Simulation summary

Calculations on Ca2PtInO6 [P21/c] with HSE06 yield a theoretical band gap of 0.31 eV.
Calculations on BiCuP2Se6 [P-31c] with HSE06 yield a theoretical band gap of 1.69 eV. Measurements on BiCuP2Se6 (P-31c) find a band gap of 1.2 eV (powder, 295 K, diffuse reflectance).
With r²SCAN+U, we obtain for LiPbCrCl6 [P-31c] a theoretical band gap of 2.31 eV.
Calculations on Cs3Tm2BiTe6 [C2/m] with HSE06 (remark: 4f levels left out) yield a theoretical band gap of 2.58 eV.
Calculations on tetragonal Bi2CoO6 [P42/mnm, no. 136] with r²SCAN+U yield a theoretical band gap of 0.00 eV.
With HSE06, we obtain for Gd2GeMoO8 [I-4] a theoretical band gap of 3.88 eV.
Calculations on monoclinic RaFe2Se3 [Pm, no. 6] with r²SCAN+rVV10 yield a theoretical band gap of 0.96 eV.
Calculations on monoclinic Sr4YTi5O15 [C2/m, no. 12] with HSE06 yield a theoretical band gap of 0.00 eV.
Calculations on monoclinic SnGe(PO4)2 [C2/m, no. 12] with HSE06 yield a theoretical band gap of 5.28 eV.
Calculations on monoclinic TaMoS4 [Pm, no. 6] with HSE06 yield a theoretical band gap of 0.60 eV.
With HSE06, we obtain for monoclinic Ca3P2 [C2/m, no. 12] a theoretical band gap of 2.42 eV.
With HSE06, we obtain for triclinic KH2S4 [P1, no. 1] a theoretical band gap of 2.64 eV.
With r2SCAN, we obtain for orthorhombic YbNiB4 [Pbam, no. 55] a theoretical band gap of 0.00 eV.
Calculations on LiBaLaSe3 [Cmcm] with HSE06 yield a theoretical band gap of 2.45 eV.
Calculations on rhombohedral YRuF6 [R-3, no. 148] with HSE06 yield a theoretical band gap of 2.69 eV.
With r2SCAN, we obtain for tetragonal Zr2TiGe2 [P4/mbm, no. 127] a theoretical band gap of 0.00 eV.